{"compound": "Ag2ReO4", "space_group": "I-42m", "method": "r2SCAN", "E_form [eV per atom]": -1.09}
{"compound": "Ga₂Te₅ (digallium pentatelluride)", "space_group": "I4/m", "method": "r2SCAN", "E_form [eV per atom]": -0.30}
{"compound": "Li5SrYbBi3", "space_group": "I4mm", "method": "r2SCAN+rVV10", "E_form [eV per atom]": -0.80}
{"compound": "AgI (silver iodide)", "space_group": "Fm3̄m", "experiment": "AgI (phase not stated): formation enthalpy = -62.3 kJ/mol (298 K)", "method": "r2SCAN+rVV10", "E_form [eV per atom]": -0.26}
{"compound": "B₄O₅S", "space_group": "Cc", "method": "PBE", "E_form [eV per atom]": -2.05}
{"compound": "α-copper(I) tetrabromoaluminate", "space_group": "P4̄2c", "method": "PBE", "E_form [eV per atom]": -0.86}
{"compound": "LuY₂H₆", "space_group": "P4/nmm", "method": "r2SCAN", "E_form [eV per atom]": -0.78}
{"compound": "YNiIr", "space_group": "Imma", "method": "r2SCAN", "E_form [eV per atom]": -0.67}
{"compound": "LuMn₂C₂", "space_group": "P3̄m1", "method": "r2SCAN", "E_form [eV per atom]": -0.28}
{"compound": "Na2AgI4", "space_group": "P-1", "method": "r2SCAN+rVV10", "E_form [eV per atom]": -0.91}
{"compound": "H₂O₂ (hydrogen peroxide)", "space_group": "P4₁2₁2", "method": "r2SCAN+rVV10", "E_form [eV per atom]": -0.56}
{"compound": "SrOs4B4", "space_group": "P42/n", "method": "PBE", "E_form [eV per atom]": -0.23}
{"compound": "DyB2C2", "space_group": "P4/mbm", "method": "r2SCAN", "E_form [eV per atom]": -0.54}
{"compound": "LaIrSi", "space_group": "P4/nmm", "method": "r2SCAN+rVV10", "E_form [eV per atom]": -1.00}
{"compound": "PdCrCl6", "space_group": "C2", "method": "r2SCAN+U", "E_form [eV per atom]": -0.98}
{"compound": "LaNiN", "space_group": "P4₂/mmc", "method": "PBE", "E_form [eV per atom]": -0.84}
{"compound": "TlPbCr₃Se₆", "space_group": "C2", "method": "r2SCAN", "E_form [eV per atom]": -0.73}
{"compound": "GeH₂Br₂ (dibromogermane)", "space_group": "P2₁", "method": "rev-vdW-DF2", "E_form [eV per atom]": -0.26}
{"compound": "Cs₂AgAuCl₆", "space_group": "I4/mmm", "method": "r2SCAN", "E_form [eV per atom]": -1.33}
{"compound": "monoclinic potassium chlorate", "experiment": "formation enthalpy = -397.7 kJ/mol (298.15 K, National Bureau of Standards evaluation of thermochemical measurements)", "method": "r2SCAN", "E_form [eV per atom]": -0.81}
{"compound": "Na₅Cu₂Cl₈", "space_group": "Immm", "method": "r2SCAN+rVV10", "E_form [eV per atom]": -1.64}
{"compound": "AgFeOBr₂", "space_group": "P2₁/m", "method": "r2SCAN+U+rVV10", "E_form [eV per atom]": -0.87}
{"compound": "Na3CoO4", "space_group": "Pmn21", "method": "r2SCAN", "E_form [eV per atom]": -1.36}
{"compound": "ZrBeZn", "space_group": "P6₃mc", "method": "r2SCAN", "E_form [eV per atom]": -0.26}
{"compound": "Rb₂HoIO₆", "space_group": "Fm3̄m", "method": "PBE", "E_form [eV per atom]": -1.61}
{"compound": "Sr₈(O₂)₉", "space_group": "P1̄", "method": "r2SCAN", "E_form [eV per atom]": -1.89}
{"compound": "Ba₂ClF₃", "space_group": "P4/nmm", "method": "PBEsol", "E_form [eV per atom]": -3.62}
{"compound": "TlBe₂F₅", "space_group": "P321", "method": "r2SCAN+rVV10", "E_form [eV per atom]": -3.14}
{"compound": "Y₁₂Co₅Cu₂", "space_group": "Imm2", "method": "r2SCAN", "E_form [eV per atom]": -0.04}
{"compound": "Al₂SbAsO₆", "space_group": "R3", "method": "rev-vdW-DF2", "E_form [eV per atom]": -2.28}
{"compound": "P₂NBr₇", "space_group": "C2/m", "method": "r2SCAN+rVV10", "E_form [eV per atom]": -0.34}
{"compound": "Ti₂Ru₄SiB", "space_group": "P4/mmm", "method": "r2SCAN", "E_form [eV per atom]": -0.59}